First-principles data

* Mo4S3Se5 in Pm, +0.5% uniaxial strain along [100]: PBE+D3(BJ) volume 18.9 Å³ per atom
* Y3CrO6 in No. 36: PBE+U volume 13.3 Å³ per atom
* InBN2 in No. 115, +1% strain applied along the [110] axis: PET-MAD-S 1.6 (machine-learned potential) volume 10.0 Å³ per atom
* Sr2SnPbO6 in P4/mmm: PBEsol volume 14.3 Å³ per atom
* FeNi in No. 59: SevenNet-l3i5 (machine-learned potential) (remark: doubtful: it relaxed to a cell whose proportions differ from the given one's by over 8%) volume 11.3 Å³ per atom [expt.: FeNi (P4/mmm): volume = 11.49 Å³/atom (diffraction)]
* HgZnS2 in Cm, +1.5% biaxial strain in the (010) plane: PBEsol+D3(BJ) volume 22.1 Å³ per atom
* HfZr2TiO8 in Pm, -0.5% uniaxial strain along [001]: PBEsol volume 19.7 Å³ per atom
* Mn3Al in No. 223: CHGNet 0.3.0 (machine-learned potential) volume 11.8 Å³ per atom
* ordered CoP0.5As0.5 in No. 187: PBEsol volume 12.4 Å³ per atom
* Mg4SeTe3 in P-4m2: PET-OMAD-S (machine-learned potential) volume 31.4 Å³ per atom
* ordered Sn0.25Ge0.25Si0.5O2 in No. 47, +0.5% strain applied along the [010] axis: revPBE+D3(BJ) volume 9.4 Å³ per atom
* HfZrVN3 in No. 164: PBE volume 10.9 Å³ per atom